| Formula | Space group | Theory | Remark | Highest optical phonon frequency at Γ [cm-1] | experiment |
|---|---|---|---|---|---|
| VS₂ | Fmm2, no. 42 | r2SCAN+U+rVV10 | without LO-TO splitting | 450 | VS2 (P-3m1): highest zone-centre phonon 390 cm⁻¹ (powder, 5 K, far-infrared absorption in a CsI pellet) |